DFT results

orthorhombic YAg [Cmcm, no. 63] | PET-OMat-S (machine-learned potential) | formation energy -0.3 eV/atom [measured: YAg (Pm-3m): formation enthalpy -53.6 kJ/mol, or -0.278 eV/atom]
kesterite Cu2ZnSiS4 [I-4, no. 82] | r²SCAN | calculated band gap 2.0 eV [measured: Cu2ZnSiS4 (α): band gap 3.0 eV (approximate value)]
monoclinic C12H8AgN5O3 [C2, no. 5] | rVV10 | volume 11 Å³/atom [measured: volume 11.46 Å³/atom (293 K, diffraction)]
orthorhombic GaAlBi2 [Pmm2, no. 25], -1.5% equibiaxial strain in (001) | PET-OMat-S (machine-learned potential) | volume 33 Å³/atom
CdMgSe2 [Pmmn] | HSE | calculated smallest direct gap 1.751 eV | median energy of the optical transitions 5.332 eV
hexagonal RaO [P63mc, no. 186] | PET-MAD-S 1.6 (machine-learned potential) | shear modulus (Hill average) 3.25 GPa | Young's modulus (Hill average) 9.50 GPa | energy relative to the rocksalt structure -35.70 meV/atom | Poisson's ratio (Hill average) 0.463 | longitudinal speed of sound in a polycrystal 2.585 km/s | transverse speed of sound in a polycrystal 0.678 km/s
monoclinic BeCuGaSe3 [Cc, no. 9] | HSE | shortest distance from Be to its first shell of neighbours 2.196 Å | longest distance from Be to its first shell of neighbours 2.283 Å
B7N2P5 [I-4m2] | SG4 (remark: doubtful: the gap is so narrow that the bands may be inverted) | hole mass (harmonic mean over directions) 0.298 m_e
K3Na2AuO2Te [P-4m2], +2% biaxial strain in the (001) plane | HSE | volume 28 Å³/atom
L12 VRh3, +1.6% equibiaxial strain in (001) | PBEsol+SOC (remark: doubtful: the average over energy may be far from the value at the Fermi level itself, and can even change the other way) | density of states within about 0.2 eV of the Fermi level 0.641 states/eV per atom
monoclinic Cu4SiGeTe6 [Cm, no. 8], -1.6% equibiaxial strain in (100) | r²SCAN | volume 26 Å³/atom
hexagonal NbS [P-6m2, no. 187], +0.75% [1-100] uniaxial strain | GGA-PBEsol | volume 15 Å³/atom [measured: unstrained NbS (P-6m2): volume 15.55 Å³/atom (diffraction)]
GdCr2Ge2 [I4/mmm] | GGA-PBEsol | density of states within about 0.2 eV of the Fermi level 0.526 states/eV per atom | spin polarisation near the Fermi level -10.02 % | shear modulus (Hill average) 35.78 GPa | Young's modulus (Hill average) 96.57 GPa | largest spin moment on one atom 6.979 μB | Poisson's ratio (Hill average) 0.350
SrCd3Al2 [P6/mmm] | r²SCAN+SOC | volume 23 Å³/atom
tetragonal Sc3CoPt2 [P4/mmm, no. 123], 12 GPa | DFT-LDA (remark: doubtful) | magnetic moment 0.0 μB/atom
tetragonal PbGeSi4N8 [I-4, no. 82] | HSE | calculated band gap 3.4 eV
AlB2-type MnB2 | PBEsol+SOC | density of states within about 0.4 eV of the Fermi level 0.268 states/eV per atom | largest spin moment on one atom 2.378 μB | largest orbital moment on one atom, in size 0.003 μB [measured: ordered moment 2.6 μB (for Mn, by neutron diffraction)]
trigonal KMgBiI6 [P312, no. 149], 3 GPa | r²SCAN (remark: doubtful) | hole mass (harmonic mean over directions) 1.408 m_e
cubic YReNi4 [F-43m, no. 216] | BEEF-vdW | volume 14 Å³/atom
Ti3Pd5 [P4/mmm], at 15 GPa | r²SCAN+SOC | volume 14 Å³/atom
orthorhombic SnIn2GeP4 [Fmm2, no. 42], -3% equibiaxial strain in (001) | GGA-PBEsol | volume 23 Å³/atom
tetragonal LaNiSnGe2 [I4mm, no. 107] | SevenNet-l3i5 (machine-learned potential) | shear modulus (Hill average) 20.35 GPa | Young's modulus (Hill average) 56.52 GPa | elastic constant C11 120.7 GPa | elastic constant C12 75.11 GPa | elastic constant C13 64.46 GPa | elastic constant C33 112.5 GPa
tetragonal CrIr2Ni9 [P4/mmm, no. 123] | SevenNet-l3i5 (machine-learned potential) | lowest optical phonon at the zone centre (negative if imaginary) 85.68 cm⁻¹
rhombohedral Ca2Co3Zn [R-3m, no. 166], using the Ca2Rh3Zn cell parameters | PBEsol+DMFT | largest lasting moment of a d shell in the paramagnet 0.817 μB | largest instantaneous moment of a d shell 1.526 μB | mass enhancement of the quasiparticles 2.670
monoclinic FeAu3Cu [C2/c, no. 15] | HSE | calculated band gap 0.0 eV
Ti2ZrSe4Te2 [P-3m1] | vdW-DF2 | calculated band gap 0.0 eV
Hf2Co7 [C2/m] | HSE (remark: doubtful: it relaxed to a cell whose proportions differ from the given one's by over 8%) | formation energy -0.3 eV/atom
tetragonal Ru2Co8In5Ga [I4/mmm, no. 139] | GGA-PBEsol | magnetic moment 0.5 μB/atom
trigonal Mg2HgMnTe4 [P3m1, no. 156] | LDA (VWN) (remark: not the ground state) | largest spin moment on one atom 4.406 μB
tetragonal Ir2PtNi [P4/mmm, no. 123] | r²SCAN | density of states within about 0.2 eV of the Fermi level 1.151 states/eV per atom | mean Fermi velocity 3.937 10⁵ m/s
hexagonal Cr2AlN [P63/mmc, no. 194] | PBEsol+DMFT | calculated band gap 0.0 eV
orthorhombic AgSbSe [Pnma, no. 62], +1.6% [001] uniaxial strain | optB88-vdW | calculated band gap 0.0 eV